| Formula | Symmetry | Case | Functional | Remark | Result | measured |
|---|---|---|---|---|---|---|
| Hg2MnZnS2Se2 | Cm | - | PET-OMat-S (machine-learned potential) | not the ground state | bulk modulus K 50 GPa | - |
| Al$_8$Pt$_3$Ni | #221 | - | r²SCAN | - | near-Fermi-level density of states (DOS, window half-width ≈ 0.4 eV) 0.393 states/eV per atom | - |
| hexagonal Gd2O3 | P-3m1 | - | GGA-PBEsol | without LO-TO splitting | ω$_{max}$(Γ) 470 cm-1 | Gd2O3 (Ia-3): highest zone-centre phonon 569 cm⁻¹ (powder, Raman) |
| CuAuCaSr | #38 | - | LDA | - | volume per atom 25 Å3/atom | - |
| CuTi$_2$Ge | #123 | +1% (001) biaxial strain | PET-OMat-S (machine-learned potential) | - | strain energy E$_s$ 0.913 meV/atom; average of the two in-plane principal stresses (tension taken as positive) 0.886 GPa | - |
| AlRh$_2$Cd | #225 | lattice fixed to that of CdRh$_2$In | r²SCAN | without LO-TO splitting | ω$_{max}$(Γ) 197 cm-1 | - |
| ordered SnS$_{0.8}$Se$_{0.2}$ | #166 | - | HSE | - | volume per atom 25 Å3/atom | - |
| SnPdSc | #216 | - | r²SCAN | - | density 6.909 g/cm3; average nearest-neighbor distance ⟨d$_{NN}$⟩ 2.762 angstrom; cell parameter a 6.380 angstrom; avg. NN distance at the Pd site (8 neighbors) 2.762 angstrom | - |
| CuPdHfSi$_2$ | #119 | - | r²SCAN-L | - | volume per atom 15 Å3/atom | - |
| zinc gallate spinel | - | - | HSE | - | calculated energy band gap 4.3 eV | - |
| TaVGe$_4$ | #12 | at 20 GPa | r²SCAN | - | cell parameter a 8.688 angstrom; unit-cell edge length b 3.201 angstrom; c 6.412 angstrom; density 10.46 g/cm3; average nearest-neighbor distance ⟨d$_{NN}$⟩ 2.596 angstrom; smallest first-neighbour distance of germanium 2.583 angstrom | - |
| ordered Cs$_{0.75}$Rb$_{0.25}$CN | #42 | - | HSE | - | volume per atom 31 Å3/atom | - |
| Ca$_2$SrSSe$_2$ | #71 | - | PET-MAD-S 1.6 (machine-learned potential) | - | lowest zone-center optical phonon frequency (negative if imaginary) 107.6 cm-1 | - |
| AlNaSe$_2$ | #140 | - | r²SCAN | - | formation enthalpy -1.2 eV atom⁻¹ | - |
| PtNb$_2$Zr | #131 | - | LDA | - | near-Fermi-level density of states (DOS, window half-width ≈ 0.2 eV) 0.742 states/eV per atom | - |
| ordered Sr$_{0.5}$Ca$_{1.5}$P | #166 | - | r²SCAN+D3(BJ) | - | formation enthalpy -1.0 eV atom⁻¹ | - |
| Ta2WTiC4 | Cmmm | - | rev-vdW-DF2 | - | calculated energy band gap 0.0 eV | - |
| ordered Ge$_{0.5}$Sn$_{0.5}$Se | #123 | - | HSE | - | calculated energy band gap 0.0 eV | - |
| ordered Sn$_{0.3}$Si$_{0.7}$ | #119 | at 0.5 GPa | PET-OMAD-S (machine-learned potential) | - | volume per atom 24 Å3/atom | - |
| Ba10CaLa | I4/mmm | +1% biaxial strain in the (100) plane | MACE-MPA-0 (machine-learned potential) | - | lowest zone-center optical phonon frequency (negative if imaginary) 25.98 cm-1 | - |
| Heusler ZrPd2Al | Fm-3m | +1% biaxial strain in the (001) plane | SCAN | - | volume per atom 16 Å3/atom | - |
| Mg2AgGaS4 | I-42m | - | r²SCAN | - | lowest zone-center optical phonon frequency (negative if imaginary) 60.87 cm-1; average electronic part of the relative permittivity 4.767; mean long-wavelength refractive index 2.183; birefringence (n$_e$ − n$_o$) -0.063 | - |
| CoTa$_5$ | #65 | - | HSEsol | - | calculated energy band gap 0.0 eV | - |
| SnPd$_2$Mg | #225 | - | PBEsol+D3(BJ)-ATM | - | lowest zone-center optical phonon frequency (negative if imaginary) 110.4 cm-1 | - |